At the r2SCAN meta-GGA level, hexagonal lanthanum oxysulfide (space group P-3m1) shows a cell volume per atom of 19.8 Å3/atom. As measured, it has a volume of 19.70 Å³/atom (diffraction). At the r2SCAN meta-GGA level, tetragonal BeHgGe2As4 (space group I-4) shows a cell volume per atom of 22.4 Å3/atom.